First-principles data

Ta3Nb3Pt2 [R-3], 2 + 2 superlattice
functional: TASK
calculated energy band gap: 0.0 eV

orthorhombic La₄Au₃Ga [Pmm2, #25]
functional: mBEEF
remark: doubtful: it includes the strain energy of another functional's geometry
E_form: -0.9 eV atom⁻¹

monoclinic AgAl₂S₃Br [Cm, #8]
functional: HSE06
calculated energy band gap: 3.3 eV

Cr3Fe3N2 [P312], 2 + 2 superlattice
functional: MACE-MPA-0 (machine-learned potential)
bulk elastic modulus: 162 GPa

TaTiW2 [Pmma], 4 + 4 superlattice
functional: PET-MAD-S 1.6 (machine-learned potential)
volume: 16 A^3/atom

monoclinic ordered In₀.₇₅Ga₀.₂₅Te₀.₅S₀.₅ [Pm, #6]
functional: PBEsol
directional harmonic mean hole mass ⟨1/mh*⟩⁻¹: 0.604 mₑ

trigonal ordered Ga₀.₅In₀.₅Se₀.₅S₀.₅ [P3m1, #156]
functional: r2SCAN+D3(BJ)
volume: 25 A^3/atom

hexagonal YGe₂ [P6/mmm, #191]
functional: r2SCAN
volume: 22 A^3/atom

hexagonal KInO₂ [P6₃/mmc, #194]
functional: mBJ
me*: 0.44 mₑ

ε-TaN [P6̄2m, #189]
functional: r2SCAN
volume: 11 A^3/atom
measured: volume 11.34 Å³/atom (diffraction)

monoclinic Au₄TiCu [C2/m, #12], 2 + 2 superlattice
functional: PBEsol
remark: doubtful
lattice constant c: 8.147 Å

orthorhombic MnFeIr₄Co₂ [Pmmm, #47], 2 + 2 superlattice
functional: PBEsol+DMFT
remark: not the ground state
largest local d moment surviving at long times in the paramagnet: 2.031 μB
maximum equal-time d-shell moment: 2.741 μB

tetragonal CrFeIr₆ [P4/mmm, #123], 1 + 1 superlattice
functional: LDA
remark: doubtful
volume: 13 A^3/atom

Hf2Zr2MnFe3 [P4mm], 2 + 2 superlattice
functional: BLYP
largest local magnetic moment (spin contribution): 0.002 μB

tetragonal ordered Sr₀.₅Ca₀.₅TiO₃ [P4/mmm, #123], 1 + 1 superlattice
functional: PBEsol
remark: doubtful: two programs disagree under PBEsol
extinction coefficient at 193 nm: 0.941

LaAuO3 [Ama2]
functional: PBEsol0
calculated energy band gap: 4.1 eV